[GGA-PBEsol] CuZn4O5 in Imm2: volume = 12 Å³/atom
[r²SCAN] Gd1 Pt3 in Pm-3m: volume = 17 Å³/atom [experiment: volume 17.12 Å³/atom (diffraction)]
[GGA-PBE] hexagonal MnPtGa, spins alternating (0001) planes: volume = 15 Å³/atom [experiment: MnPtGa (P63/mmc): volume 15.08 Å³/atom (diffraction)]
[LDA] Ga1 In2 P3 in I-4m2: volume = 23 Å³/atom
[PBE+U] Co1 Cs1 Nb2 O7 in Pmc21: volume = 14 Å³/atom
[r²SCAN] CsNaPdI2Br4 in I-4m2, at 6 GPa: volume = 28 Å³/atom
[GGA-PBE] RbBi2 in Fd-3m: volume = 38 Å³/atom
[LDA] Mo1 N2 W1 in Pmm2, +1.5% uniaxial strain along [100]: volume = 10 Å³/atom
[SevenNet-l3i5 (machine-learned potential)] Cd3 O8 Sn2 Zn1 in Pm: volume = 13 Å³/atom
[GGA-PBEsol] trichromium silicide in Pm-3n, +1% biaxial strain in the (110) plane: volume = 11 Å³/atom [experiment: unstrained Cr3Si (Pm-3n): volume 11.81 Å³/atom (diffraction)]
[GFN1-xTB (tight binding)] Ga3 In1 P3 Sb1 in Pmm2, -1.2% uniaxial strain along [100]: volume = 24 Å³/atom
[vdW-DF2] C3 Si1 Sn6 in R3m: volume = 24 Å³/atom
[CHGNet 0.3.0 (machine-learned potential)] Ga3 In1 O6 in Cm, -1.6% biaxial strain in the (100) plane: volume = 12 Å³/atom
[LDA] ZnS in P3m1: volume = 19 Å³/atom [experiment: ZnS (10-layer polytype, P63mc): volume 19.76 Å³/atom (diffraction)]
[PET-OMAD-S (machine-learned potential)] Sc3InN4 in R-3m, at 10 GPa: volume = 11 Å³/atom
[GFN1-xTB (tight binding)] titanium dioxide-II in Pbcn, -1% uniaxial strain along [010]: volume = 9 Å³/atom [experiment: unstrained TiO2 (P42/mnm): volume 10.41 Å³/atom (diffraction)]
[r²SCAN] BaTiO3 in Amm2: volume = 13 Å³/atom [experiment: volume 12.87 Å³/atom (diffraction)]
[LDA] IrPd3 in P-6m2, at 4 GPa: volume = 14 Å³/atom
[r²SCAN] Ba2 O6 Sn1 Ti1 in P4/mmm, at 2 GPa: volume = 13 Å³/atom
[GGA-PBEsol] C1 Si1 V2 in R-3m: volume = 11 Å³/atom
[PET-OMAD-S (machine-learned potential)] Cd1 I8 Na6 in Fm-3m: volume = 35 Å³/atom
[PET-OMAD-S (machine-learned potential)] half-Heusler titanium cobalt antimonide in F-43m: volume = 16 Å³/atom
[PET-OMat-S (machine-learned potential)] Bi1 Ge2 Sb1 Te5 in Cm: volume = 33 Å³/atom
[LDA] NbMoTiVSi4 in Pmm2, +1.2% biaxial strain in the (010) plane: volume = 14 Å³/atom
[PET-MAD-S 1.6 (machine-learned potential)] Al1 In1 N2 in R3m: volume = 13 Å³/atom
[GGA-PBE] B20 cobalt monogermanide in P213: volume = 12 Å³/atom
[r²SCAN] cobalt in Fm-3m: volume = 11 Å³/atom [experiment: volume 11.17 Å³/atom (diffraction)]
[MACE-MPA-0 (machine-learned potential)] cinnabar HgTe in P3121, at 4 GPa: volume = 29 Å³/atom [experiment: HgTe (F-43m) at ambient pressure: volume 33.70 Å³/atom (diffraction)]
[SevenNet-l3i5 (machine-learned potential)] Ga2 Pt1 in P4/mmm: volume = 18 Å³/atom [experiment: Ga2 Pt1 (Fm-3m): volume 17.21 Å³/atom (diffraction)]
[r²SCAN] CuAu-type copper indium sulfide: volume = 21 Å³/atom [experiment: CuInS2 (I-42d): volume 21.04 Å³/atom (diffraction)]
[GGA-PBE] zinc telluride in F-43m: volume = 29 Å³/atom [experiment: volume 28.22 Å³/atom (diffraction)]
[GGA-PBE] O5 Ta1 V1 in Pm, at 15 GPa: volume = 11 Å³/atom [experiment: O5 Ta1 V1 (Pnma) at ambient pressure: volume 16.19 Å³/atom (diffraction)]